Simulation summary

With PBE, we obtain for PdRu3Ge4 (Pm) a ΔEf of -0.25 eV atom⁻¹.
Calculations on sulphur (C2/m) with PBE yield a V/N of 18.6 Å^3/atom. Experimentally, S (Fddd) has a volume of 25.52 Å³/atom (diffraction).
With SevenNet-l3i5 (machine-learned potential), we obtain for CsCuI3 (P63/mmc) a ΔEf of -0.78 eV atom⁻¹.
Calculations on Sc2GaAlO6 (R3) (+3% biaxial strain in the (0001) plane) with HSEsol yield a calculated direct band gap of 5.930 eV.
With PBE, we obtain for ZnTiCO (R3m) (+1.5% (10-10) biaxial strain, out-of-plane dimension fixed) (remark: doubtful: the gap is so narrow that the bands may be crossed or inverted) a calculated VBM–CBM gap of 0.02 eV.
With PBE, we obtain for NaLaHf2Se6 (Amm2) a V/N of 28.7 Å^3/atom.
Calculations on trimolybdenum phosphide (I-42m) with r2SCAN yield a ΔEf of -0.36 eV atom⁻¹.
Calculations on HfPtS4 (P2/m) ((100) biaxial strain, ε = +1.2%) with GW (G0W0@LDA) (remark: doubtful: the step to a band edge, which was taken from another method's bands, may not hold here) yield a calculated direct band gap of 1.591 eV.
With PET-MAD-S 1.6 (machine-learned potential), we obtain for Nb2AuCuSi4 (P-4m2) (remark: without LO-TO splitting) a maximum zone-center phonon frequency (no LO-TO splitting) of 358 cm⁻¹.
Calculations on NbWMo2Se8 (Pmm2) ((010) biaxial strain, ε = +3%) with PBE+D3(BJ) yield an E(ε) − E(0) of 22.26 meV atom⁻¹ and an average in-plane stress (σxx + σyy)/2 (tensile > 0) of 5.797 GPa.
Calculations on yttrium orthoniobate (P2/c) (initial space group P2/c) with PBE yield a V/N of 12.5 Å^3/atom. Measurements on YNbO4 (C2/c) find a volume of 12.36 Å³/atom (diffraction).
With PBEsol, we obtain for HfSnO4 (Cmmm) a lattice constant a of 6.774 angstrom, a b-axis lattice constant of 6.825 angstrom, a cell length c of 3.195 angstrom, a crystal density of 8.122 g/cc, an average nearest-neighbor distance of 2.073 angstrom and a shortest bond length from O to its first coordination sphere of 2.068 angstrom.
With PBEsol, we obtain for ordered Hf0.75Ti0.25O2 (I-42m) a crystal density of 9.237 g/cc, an average nearest-neighbor distance of 1.970 angstrom, a lattice constant a of 4.985 angstrom, a cell length c of 10.29 angstrom and a ⟨d⟩ from the Ti site to its 4 NNs of 1.855 angstrom.
Calculations on NbTiO4 (P4/mmm) (+0.8% axial strain in the [001] direction) with PBEsol yield a net magnetization of 0.16 μ_B/atom.
Calculations on ordered In0.5Ga0.5Se0.5Te0.5 (P-6m2) with optB88-vdW yield a V/N of 31.4 Å^3/atom.
With PBE+D3(BJ), we obtain for Ag2ZnSiH8 (P3m1) an average DOS within approximately ±0.4 eV of the Fermi level of 0.136 states/eV per atom.